{"compound": "CuRuBr6", "space_group": "C2/m", "method": "r²SCAN+D3(BJ)", "volume per atom [A^3/atom]": 27.1}
{"compound": "BaCu2PdO4", "space_group": "Ama2", "method": "MACE-MPA-0 (machine-learned potential)", "volume per atom [A^3/atom]": 13.2}
{"compound": "Zn2Cd4S5Se", "space_group": "P1", "method": "PET-OMAD-S (machine-learned potential)", "volume per atom [A^3/atom]": 23.2}
{"compound": "KReCl6", "space_group": "Fm-3m", "method": "DFT-r2SCAN", "volume per atom [A^3/atom]": 39.9}
{"compound": "Ta2W", "space_group": "P-3m1", "method": "EAM (force field)", "volume per atom [A^3/atom]": 17.2}
{"compound": "MoCrAsP3", "space_group": "Cm", "method": "DFT-r2SCAN", "volume per atom [A^3/atom]": 14.3}
{"compound": "Hg3STe2", "space_group": "I-4m2", "method": "Stillinger-Weber (force field)", "volume per atom [A^3/atom]": 30.6}
{"compound": "Pt3Ni4", "space_group": "Immm", "method": "DFT-PBEsol", "volume per atom [A^3/atom]": 12.5}
{"compound": "CsSnFBr2", "space_group": "P2_1/m", "method": "DFT-PBEsol", "volume per atom [A^3/atom]": 30.3}
{"compound": "HfRu2Ge", "space_group": "Fm-3m", "method": "SevenNet-0 (machine-learned potential)", "volume per atom [A^3/atom]": 15.3}
{"compound": "RbCO", "space_group": "Fmmm", "method": "DFT-HSE06", "volume per atom [A^3/atom]": 19.0}
{"compound": "TaNbO5", "space_group": "Cm", "method": "DFT-HSE06", "volume per atom [A^3/atom]": 17.8}
{"compound": "InGa4PAs4", "space_group": "R3m", "method": "PET-OMat-S+D3(BJ) (machine-learned potential)", "volume per atom [A^3/atom]": 23.5}
{"compound": "CuAlSeTe", "space_group": "Cc", "method": "PET-OMat-S (machine-learned potential)", "volume per atom [A^3/atom]": 24.9}
{"compound": "AuGa2", "space_group": "Fm-3m", "method": "PET-MAD-S 1.6 (machine-learned potential)", "volume per atom [A^3/atom]": 18.8, "experiment": "volume 18.57 Å³/atom (diffraction)"}
{"compound": "La2TiN2S2", "space_group": "I4/mmm", "method": "DFT-r2SCAN", "volume per atom [A^3/atom]": 17.6}
{"compound": "SiAsS", "space_group": "P-1", "method": "vdW-DF2", "volume per atom [A^3/atom]": 26.2}
{"compound": "Ga8P2As4BiSb", "space_group": "I-42m", "method": "DFT-r2SCAN", "volume per atom [A^3/atom]": 23.8}
{"compound": "Fe2Ni5", "space_group": "C2/c", "method": "MACE-MPA-0 (machine-learned potential)", "volume per atom [A^3/atom]": 11.2}
{"compound": "CoPt2Ni4", "space_group": "R3m", "method": "DFT-r2SCAN", "volume per atom [A^3/atom]": 12.4}
{"compound": "TaIr", "space_group": "Pmma", "method": "DFT-r2SCAN", "volume per atom [A^3/atom]": 15.9, "experiment": "volume 15.47 Å³/atom (diffraction)"}
{"compound": "Nb2MoGa2", "space_group": "P4/mbm", "method": "SevenNet-0 (machine-learned potential)", "volume per atom [A^3/atom]": 16.6}
{"compound": "Ag3Au3In2", "space_group": "C2", "method": "MACE-MPA-0 (machine-learned potential)", "volume per atom [A^3/atom]": 18.9}
{"compound": "CsK2InBr4", "space_group": "I4/mmm", "method": "DFT-r2SCAN", "volume per atom [A^3/atom]": 39.9}